{"formula": "paramelaconite (Cu4O3)", "case": "uniaxial [100] strain of +0.75%", "xc": "DFT-PBEsol", "remark": "doubtful", "V/N [Å^3/atom]": 11.8, "experimental value": "unstrained Cu4O3 (I41/amd): volume = 12.09 Å³/atom (diffraction)"}
{"formula": "ZnCu2Ni6", "sg": "#69", "xc": "r2SCAN+rVV10", "V/N [Å^3/atom]": 10.8}
{"formula": "TaAs2", "sg": "C2/m", "xc": "PET-OMat-S (machine-learned potential)", "V/N [Å^3/atom]": 18.4}
{"formula": "alpha-SrSiO3", "sg": "C2/c", "case": "-1.5% biaxial strain in the (010) plane", "xc": "DFT-PBEsol", "V/N [Å^3/atom]": 14.6, "experimental value": "unstrained SrSiO3 (C2/c): volume = 14.87 Å³/atom (293 K, diffraction)"}
{"formula": "TiWSe3Te", "sg": "#164", "xc": "rev-vdW-DF2", "V/N [Å^3/atom]": 22.4}
{"formula": "ZnMoO2", "sg": "#166", "xc": "DFT-PBEsol", "V/N [Å^3/atom]": 11.5}
{"formula": "HgBa2S3", "sg": "#62", "xc": "DFT-PBEsol", "V/N [Å^3/atom]": 27.3}
{"formula": "NiBr2", "sg": "#205", "xc": "DFT-PBEsol", "remark": "not the ground state; doubtful", "V/N [Å^3/atom]": 19.1, "experimental value": "NiBr2 (R-3m): volume = 24.21 Å³/atom (diffraction)"}
{"formula": "C14H14N4O6", "sg": "#2", "case": "P = 1.5 GPa", "xc": "r2SCAN+D3(BJ)", "V/N [Å^3/atom]": 8.1, "experimental value": "C14H14N4O6 (P-1) at ambient pressure: volume = 8.87 Å³/atom (100 K, diffraction)"}
{"formula": "InMn3Zr2", "sg": "#166", "case": "P = 5 GPa", "xc": "DFT-r2SCAN", "V/N [Å^3/atom]": 15.4}
{"formula": "CFN", "sg": "#44", "xc": "DFT (LDA)", "V/N [Å^3/atom]": 14.1}
{"formula": "Ni6PtW", "sg": "#123", "xc": "EAM (force field)", "V/N [Å^3/atom]": 11.6}